Q: What does rVV10 give for KSnFI2 [P21/m] (biaxially strained by +3% in the (001) plane) (remark: without LO-TO splitting)?
A: The highest phonon wavenumber at q = 0 (without LO–TO splitting) is 368 cm⁻¹.

Task: estimate the MACE-MPA-0 (machine-learned potential) result for YTiO [P4/nmm] (remark: without LO-TO splitting).
Answer: highest phonon wavenumber at q = 0 (without LO–TO splitting) 306 cm⁻¹

Task: estimate the rVV10 result for CClF3 [Cmc21] (external pressure of 6 GPa) (remark: without LO-TO splitting).
Answer: highest phonon wavenumber at q = 0 (without LO–TO splitting) 1086 cm⁻¹

Task: estimate the HSE06 result for Ba2ScO3F [P4/nmm] (-2.4% uniaxial strain along [001], other dimensions held) (remark: without LO-TO splitting).
Answer: highest phonon wavenumber at q = 0 (without LO–TO splitting) 621 cm⁻¹

Q: What does PBEsol give for YPdAu4 [R3m] (remark: without LO-TO splitting)?
A: The highest phonon wavenumber at q = 0 (without LO–TO splitting) is 261 cm⁻¹.

Q: What does PET-OMAD-S (machine-learned potential) give for CdZn2S3 [I-4m2] (remark: without LO-TO splitting)?
A: The highest phonon wavenumber at q = 0 (without LO–TO splitting) is 314 cm⁻¹.

Task: estimate the PET-OMAD-S (machine-learned potential) result for TiNi2 [Fd-3m] (uniaxial strain ∥ [001]: -0.8%) (remark: without LO-TO splitting).
Answer: highest phonon wavenumber at q = 0 (without LO–TO splitting) 419 cm⁻¹

Q: What does SevenNet-l3i5 (machine-learned potential) give for Al2SeSTe [Cc] (on the lattice of Ga2SeSTe) (remark: without LO-TO splitting)?
A: The highest phonon wavenumber at q = 0 (without LO–TO splitting) is 423 cm⁻¹.

Task: estimate the HSE06 result for rock-salt InP [Fm-3m] (uniaxial strain ∥ [111]: -0.75%) (remark: without LO-TO splitting).
Answer: highest phonon wavenumber at q = 0 (without LO–TO splitting) 154 cm⁻¹
When unstrained InP (zinc blende (B3), F-43m) is measured, the highest zone-centre phonon is 306.9 cm⁻¹ (confocal micro-Raman).

Q: What does optB88-vdW give for LuNbAl4 [F-43m] (remark: without LO-TO splitting)?
A: The highest phonon wavenumber at q = 0 (without LO–TO splitting) is 477 cm⁻¹.

Task: estimate the PET-OMAD-S (machine-learned potential) result for In2Te5 [I4/m] (remark: without LO-TO splitting).
Answer: highest phonon wavenumber at q = 0 (without LO–TO splitting) 188 cm⁻¹

Q: What does PBEsol give for TaNbPt2 [C2/m] (biaxially strained by +0.8% in the (001) plane) (remark: without LO-TO splitting)?
A: The highest phonon wavenumber at q = 0 (without LO–TO splitting) is 223 cm⁻¹.

Q: What does HISS give for AgSr2LaSe4 [P2/m] (remark: without LO-TO splitting)?
A: The highest phonon wavenumber at q = 0 (without LO–TO splitting) is 178 cm⁻¹.

Q: What does r2SCAN give for LaPdP [P63/mmc] (remark: without LO-TO splitting)?
A: The highest phonon wavenumber at q = 0 (without LO–TO splitting) is 268 cm⁻¹.

Task: estimate the r2SCAN+D3(BJ) result for Lu5N4 [R-3m] (remark: without LO-TO splitting).
Answer: highest phonon wavenumber at q = 0 (without LO–TO splitting) 562 cm⁻¹

Q: What does PBEsol give for MgSe2 [C2/m] (remark: without LO-TO splitting)?
A: The highest phonon wavenumber at q = 0 (without LO–TO splitting) is 267 cm⁻¹.

Task: estimate the HSE06 result for VRhZn [P4/nmm] (-3% biaxial (001) strain at constant perpendicular cell length) (remark: without LO-TO splitting).
Answer: highest phonon wavenumber at q = 0 (without LO–TO splitting) 396 cm⁻¹

Q: What does WC give for MgZrAuAg [F-43m] (remark: without LO-TO splitting)?
A: The highest phonon wavenumber at q = 0 (without LO–TO splitting) is 254 cm⁻¹.

Q: What does PBEsol give for CdSnZn2Te4 [C2/m] (+3% biaxial strain in the (010) plane, other dimensions held) (remark: without LO-TO splitting)?
A: The highest phonon wavenumber at q = 0 (without LO–TO splitting) is 134 cm⁻¹.

Q: What does HSE06 give for In3BN2P2 [P-4m2] (biaxially strained by +1.5% in the (001) plane) (remark: without LO-TO splitting)?
A: The highest phonon wavenumber at q = 0 (without LO–TO splitting) is 655 cm⁻¹.

Q: What does EAM (force field) give for MgAuPd2 [P4/mmm] (remark: without LO-TO splitting)?
A: The highest phonon wavenumber at q = 0 (without LO–TO splitting) is 338 cm⁻¹.

Task: estimate the PET-OMAD-S (machine-learned potential) result for Ga7P4As3 [R3m] (remark: without LO-TO splitting).
Answer: highest phonon wavenumber at q = 0 (without LO–TO splitting) 363 cm⁻¹

Task: estimate the HSE06 result for KNaAg2C4N4 [P2/m] (at 6 GPa) (remark: without LO-TO splitting).
Answer: highest phonon wavenumber at q = 0 (without LO–TO splitting) 2269 cm⁻¹

Task: estimate the GFN1-xTB (tight binding) result for B4P3Sb [P3m1] (+1% uniaxial strain along [1-100]) (remark: without LO-TO splitting).
Answer: highest phonon wavenumber at q = 0 (without LO–TO splitting) 778 cm⁻¹